Computed values

cubic Sc-Pt-Pd compound Sc2PtPd [Fm-3m, #225] was studied in DFT-LDA, where its electronic DOS in a window of about ±0.2 eV centered on the Fermi energy equals 0.676 states/eV per atom and its Fermi velocity averaged over the Fermi surface equals 5.615 10⁵ m/s.

monoclinic KHF [C2/m, #12] was studied in rev-vdW-DF2, where its mean atomic volume equals 18.1 A^3/atom.

L12 TiCo3 was studied in GGA-PBEsol, where its E_f equals -0.28 eV/atom.

Within GGA-PBEsol, Sr2IrAuC [P4/mmm] is found to have an elastic stiffness constant C33 of 382.3 GPa, an elastic stiffness constant C44 of 17.26 GPa, a free-carrier plasma energy averaged over all directions of 4.478 eV, an unscreened plasma energy in the basal plane of 2.446 eV, a Drude plasma frequency for light polarized along c of 6.942 eV and a direction-averaged ρλ of 18.10 10⁻¹⁶ Ω m².

Within HSE, cubic barium indium nitride (Ba3InN) [Pm-3m, #221] is found to have a theoretical band gap E_g of 0.00 eV.

Within SCAN+rVV10, tetragonal lanthanum cobalt arsenide (LaCoAs) [I41md, #109] is found to have a mean atomic volume of 21.0 A^3/atom.

Within MACE-MPA-0 (machine-learned potential), rhombohedral sodium dysprosium sulfide (NaDyS2) [R-3m, #166] (+2% biaxial strain in the (11-20) plane) is found to have a min. optical phonon freq. at Γ (imag. as negative) of 102.8 cm^-1.

rhombohedral gadolinium aluminate (GdAlO3) [R-3c, #167] was studied in HSE, where its theoretical band gap E_g equals 6.46 eV. Measurements on GdAlO3 (Pnma) find an optical gap of 7.08 eV (host exciton energy).

trigonal In2AlNAs2 [P3m1, #156] was studied in PET-OMAD-S (machine-learned potential) (remark: without LO-TO splitting), where its maximum zone-center phonon frequency (no LO-TO splitting) equals 497 cm^-1.

Within GFN1-xTB (tight binding), trigonal In6P3As2Sb [P3m1, #156] (remark: without LO-TO splitting) is found to have a maximum zone-center phonon frequency (no LO-TO splitting) of 348 cm^-1.

trigonal HfNb3Si2C6 [P3m1, #156] was studied in MACE-MPA-0 (machine-learned potential), where its min. optical phonon freq. at Γ (imag. as negative) equals 43.83 cm^-1.

Within PET-MAD-S 1.6 (machine-learned potential), trigonal lanthanum gallium silicide (LaGaSi2) [P-3m1, #164] is found to have an E_f of -0.53 eV/atom.